formula; symmetry; system; experiment; method; remark; result
tin dioxide (SnO2); Fd-3m; (0 0 1) slab, d_slab = 11.2 Å; -; r2SCAN; -; surface energy γ 1.05 J/m²
Sr4N2HBr; R-3m; neutral Sr vacancy (3-fold site), 32-atom simulation cell; -; PBEsol; -; "calculated maximum bandgap in the neighbourhood of the Fermi energy 1.715 eV; calculated energy of the lowest unoccupied state relative to the highest occupied state 0.000 eV"
B-type yttrium oxide(0 0 1) surface; -; d_slab = 22.5 Å; Y2O3 (Ia-3): electron affinity = 1.84 eV; r2SCAN+rVV10; -; E_vac − E_CBM 1.40 eV
aluminum antimonide (AlSb); Cm; (0 1 0) slab, d_slab = 4.8 Å; AlSb (zincblende, F-43m): work function = 4.86 eV; r2SCAN; -; workfunction 3.88 eV
vanadium pentoxide (V2O5); Cc; -; V2O5 (orthorhombic Pmmn): optical gap = 2.11 eV (powder, 300 K, UV-vis diffuse reflectance); HSE06; -; "calculated maximum bandgap in the neighbourhood of the Fermi energy 2.974 eV; calculated energy of the lowest unoccupied state relative to the highest occupied state 2.974 eV"
HfTiTe4; P2/m; -; -; optB88-vdW; -; average DOS within approximately ±0.4 eV of the Fermi level 0.445 states/eV per atom
L12 Pd3Ag(1 1 1) surface; -; d_slab = 9.0 Å; -; r2SCAN; -; surface energy γ 1.37 J/m²
SiGeC2; Cm; -; -; HSE06; -; calculated bandgap energy 2.91 eV
SrZn2AlSi(1 0 0) surface; I4mm; d_slab = 8.5 Å; -; r2SCAN+D3(BJ); -; workfunction 3.56 eV
CoCu3Al5(1 0 0) surface; I-4m2; d_slab = 4.0 Å; -; HSE06; -; magnetic moment per atom 0.12 μB per atom
MgZr2Pt; P4mm; -; -; r2SCAN+SOC; -; "average DOS within approximately ±0.2 eV of the Fermi level 0.477 states/eV per atom; average Fermi velocity 4.987 10⁵ m/s"
Fe2Pt5Ni3; C2/m; -; -; PBEsol; -; "average DOS within approximately ±0.4 eV of the Fermi level 1.054 states/eV per atom; DOS spin polarization near EF -24.12 %; maximum local spin moment 3.005 μB"
Ru4CoAl5; P4/mmm; (110) surface, 6.3 Å film; -; PET-OMat-S (machine-learned potential); -; surface energy γ 2.09 J/m²
HfTa3Nb2N6; P3m1; neutral antisite Hf on the Ta sublattice (site 3 of 3), 48-site supercell, all Δμ = 0 relative to the elemental phases; -; PET-OMAD-S (machine-learned potential); -; E_form -1.14 eV
MgInVCl6; P312; neutral Cl vacancy, 27-atom cell; -; r2SCAN; -; "average DOS within approximately ±0.4 eV of the Fermi level 0.202 states/eV per atom; DOS spin polarization near EF 99.04 %; total magnetic moment per cell 7 μB; maximum local spin moment 2.166 μB"
Ba2LaTaO6; R-3; Sr substituting for La, 1 in 4; -; r2SCAN+rVV10; -; "total magnetic moment per cell 1 μB; maximum local spin moment 0.063 μB"
PdAuIn4; P4/mmm; neutral antisite Pd on the Au sublattice, 24-site supercell, all Δμ = 0 relative to the elemental phases; -; r2SCAN+D3(BJ)-ATM; -; E_form -0.55 eV
Ti2Cl3I3; Amm2; substitutional Ru impurity at the Ti site, substitution level 1/8; -; rVV10; -; "average DOS within approximately ±0.4 eV of the Fermi level 0.855 states/eV per atom; DOS spin polarization near EF 8.52 %; total magnetic moment per cell 0.415 μB; maximum local spin moment 0.150 μB"
Ta4Se7S; Cm; -; -; rev-vdW-DF2; doubtful: it includes the strain energy of another functional's geometry; energy relative to the composition-weighted average of TaS2 and TaSe2 in their R-3m forms 0.758 meV atom⁻¹
Fe4PtPd; F-43m; substitutional Au impurity at the Fe site, 25% Au doping; -; r2SCAN; -; "average DOS within approximately ±0.4 eV of the Fermi level 0.541 states/eV per atom; DOS spin polarization near EF -48.05 %; total magnetic moment per cell 9.536 μB; maximum local spin moment 3.069 μB"
YCuSe2; P3m1; -; -; N12-SX; -; calculated direct gap Eg,dir 2.445 eV
Co5Pd(10-10) surface; P-3m1; d_slab = 8.8 Å; -; optPBE-vdW; -; workfunction 4.81 eV
Ti2Co; -; (001) thin film, film thickness ~10 Å, {100}-oriented with respect to the parent cubic axes, Zr in place of the outermost Ti; -; MS-PBEl; -; "average DOS within approximately ±0.2 eV of the Fermi level 0.745 states/eV per atom; DOS spin polarization near EF 3.35 %; maximum local spin moment 1.185 μB"
Cu2Pd4AuSn; Amm2; -; -; HSE06; -; "average DOS within approximately ±0.4 eV of the Fermi level 0.263 states/eV per atom; energy relative to the composition-weighted average of Cu6AuSn and Pd6AuSn in their P-6m2 forms -124.5 meV atom⁻¹"
Ni8CuAu2; C2/m; -; -; optPBE-vdW; doubtful: it includes the strain energy of another functional's geometry; E_f 0.09 eV per atom
Ni6Ga8Al; R-3; -; -; PBEsol; -; average DOS within approximately ±0.4 eV of the Fermi level 0.280 states/eV per atom
NaPb2O6I; P2_1/c; substitutional F impurity at the O site (site 3 of 3), substitution level 1/24; -; PBEsol; doubtful; calculated maximum bandgap in the neighbourhood of the Fermi energy 1.265 eV
Zr3CoGe2(0 0 1) surface; Pnma; d_slab = 15.6 Å; -; r2SCAN; -; surface energy γ 1.84 J/m²
Mg3Cd3S2Se4; Cm; neutral Mg vacancy (site 2 of 3), 36-atom simulation cell; -; PBEsol+SOC; doubtful: the moment doesn't fit the electron count, so bands are partly filled on this k-mesh; "total magnetic moment per cell 1.688 μB; maximum local spin moment 0.211 μB; max. abs. orbital moment on a single atom 0.019 μB"
Mg6La2Si3; P31m; neutral Si vacancy, 66-site supercell, all Δμ = 0 relative to the elemental phases; -; HSE06; doubtful: it includes the strain energy of another functional's geometry; E_form 2.00 eV
Ca3Mg2Ga; C2/m; substitutional Cd impurity at the Ga site, substitution level 1/6; -; r2SCAN; -; "cell parameter a 5.397 angstrom; unit-cell parameter b 16.28 angstrom; lattice parameter c 7.851 angstrom; mean dopant–neighbour distance over the 14 closest atoms 3.553 angstrom; atomic volume change ΔΩ/Ω0 0.876 %"
CaCu2O3; Pmmn; substitutional La impurity at the Ca site, substitution level 1/8; -; HISS; -; average DOS within approximately ±0.4 eV of the Fermi level 0.213 states/eV per atom